Calculated properties

[HSE06] In₃SbTe₆, free-standing 2D crystal (remark: doubtful): conduction band minimum below the vacuum level = 5.0 eV
[PBE] CoNiSi₄ (P4/mmm, #123), -1.5% uniaxial strain along [001]: computed band gap = 0.0 eV
[PET-MAD-S 1.6 (machine-learned potential)] Na₅LiSe₆ (P6̄2m, #189): formation enthalpy = -1.0 eV/atom
[HSE06] AuBr (I41/amd), at 6 GPa: computed band gap = 1.2 eV
[PBE] Ru₅Pt₃ (Pmm2, #25), -2% uniaxial strain along [100]: cell length a = 2.700 Å, lattice parameter b = 4.413 Å, lattice parameter c = 9.635 Å, density = 15.78 g/cm³, avg. NN distance r_NN = 2.689 Å, distance from platinum to the closest atom in its first coordination shell = 2.696 Å
[LDA] CsSnIBr₂ perovskite (P4/mmm, #123), -1% uniaxial strain along [110]: computed band gap = 0.3 eV; vs measured: unstrained CsSnIBr2 (alloy, Pm-3m): band gap 1.65 eV (optical absorption onset)
[PBE+U] KNaVO3 (C2/c): volume = 15 Å^3/atom
[r2SCAN] Ga (I-43d), +1.6% uniaxial strain along [111]: near-Fermi-level density of states (DOS, window half-width ≈ 0.2 eV) = 0.380 states/eV per atom, E_strain = 0.402 meV per atom, uniaxial tensile stress (negative in compression) = 0.824 GPa